[PBE+D3] As₂Sb₂SeTe₅ (Pm) (remark: doubtful: it includes the strain energy of another functional's geometry): formation energy from the elements = -0.06 eV per atom
[DFT-PBEsol] monoclinic HfO₂ (P2₁/c): calculated E_gap = 3.97 eV [measured: band gap 5.8 eV (monoclinic)]
[DFT (LDA)] MgSe₂O₅ (Pbcn), In atom occupying a Se lattice site, substituted fraction x = 1/8: net magnetic moment of the simulation cell (spin only) = 1 Bohr magnetons, maximum spin magnetic moment on a single atom = 0.275 Bohr magnetons
[DFT-PBE] RuNiSi4 (P4/mmm): DOS within ~0.2 eV of EF = 0.355 states/eV per atom
[DFT-PBE] Al4AsP3O16 (I-4) (remark: doubtful: it includes the strain energy of another functional's geometry): formation energy from the elements = -2.50 eV per atom
[DFT-r2SCAN] VTiHfN₃ (P3m1): formation energy from the elements = -1.69 eV per atom
[DFT-r2SCAN] AgLuSe₂ (P2₁2₁2₁), (001) surface plane, film thickness 20.1 Å: specific surface energy = 0.53 J m⁻²
[DFT-PBE] GeSnO₄ (P2₁/c), (001) surface plane, film thickness 7.7 Å: ionization potential = 7.21 eV
[DFT (LDA)] MoVTi₂N₂ (Imm2), (100) surface plane, film thickness 6.0 Å: DOS within ~0.2 eV of EF = 1.047 states/eV per atom
[DFT (LDA)] CdHg4Te5 (R3m), (11-20) surface, 4.6 Å film: EA = 3.64 eV
[PET-OMat-S (machine-learned potential)] CrAgTe₂ (P3̄m1), (112̄0) surface plane, film thickness 8.3 Å: specific surface energy = 0.36 J m⁻²
[DFT (LDA)] GaBP2 (R3m), (11-20) surface, 7.0 Å film: avg. NN distance rNN = 2.020 angstrom, slab thickness d between the centres of the outermost atoms = 6.169 angstrom, shortest nearest-neighbor distance = 1.913 angstrom
[DFT-PBE] NiFeB₂, (010)-oriented slab, thickness: approx. 9 Å, indexing: ordered cell: DOS within ~0.2 eV of EF = 0.457 states/eV per atom
[DFT-PBE] YSiGeTaO₈ (I4̄m2): cell volume per atom = 11.8 Å³ per atom
[DFT-PBE] InBi₂SbTe₆, neutral Sb antisite on the Te site (next to 1 Bi and 2 In) in a sheet, calculated in a cell of 20 atoms: net magnetic moment of the simulation cell (spin only) = 1 Bohr magnetons, maximum spin magnetic moment on a single atom = 0.150 Bohr magnetons
[DFT-PBE] CoMnP (Pnma), (010) surface plane, film thickness 5.2 Å: specific surface energy = 2.10 J m⁻²
[DFT-PBEsol] Ta₂ZnO₆ (C2), (001) surface plane, film thickness 17.5 Å: specific surface energy = 1.35 J m⁻²
[DFT-PBE] NiSe2 (Pa-3), neutral Ni vacancy, 24-atom cell, Ni-rich (remark: doubtful: it includes the strain energy of another functional's geometry): ΔEf = 0.78 eV
[SCAN] Cu (Fm3̄m): DOS within ~0.4 eV of EF = 0.295 states/eV per atom
[DFT-r2SCAN] AlGa₂As₂Sb (P3m1), Cd atom occupying an Al lattice site, substituted fraction x = 1/4: substitution energy = 0.93 eV
[HSE06@PBE] behierite (BTaO₄): calculated largest energy gap near the Fermi level = 5.601 eV, calculated HOMO-LUMO gap = 5.601 eV
[optB86b-vdW] TiO₂ (Pnma), (001) surface plane, film thickness 18.0 Å: ionization potential = 6.76 eV [measured: TiO2 (P42/mnm): ionisation energy 7.36 eV (single crystal, (001) face, photoelectron spectroscopy)]
[DFT-r2SCAN] VTiGe₂Si₂ (F222), (110) surface plane, film thickness 8.4 Å: DOS within ~0.2 eV of EF = 0.713 states/eV per atom
[HSE06@PBE] tetragonal LaOF, neutral O vacancy defect, calculated in a cell of 24 atoms: calculated largest energy gap near the Fermi level = 4.548 eV, calculated HOMO-LUMO gap = 1.567 eV